According to DFT-LDA, monoclinic Mo$_{2}$S$_{3}$Se (space group #8) has a volume of 17.6 Å³ per atom.
Experimentally, unstrained CaF2 (Fm-3m) has a volume of 13.59 Å³/atom (298 K, diffraction). At the rev-vdW-DF2 level, CaF2 (space group Fm-3m) (+1.2% biaxial strain in the (001) plane) shows a volume of 14.0 Å³ per atom.
According to LAK, HgCdSe2 (space group P3m1) (at 1 GPa) has a volume of 30.3 Å³ per atom.
At the DFT (PBEsol) level, monoclinic Pd$_{3}$NiGe$_{2}$Si$_{2}$ (space group #6) (-1% biaxial strain in the (001) plane) shows a volume of 14.4 Å³ per atom.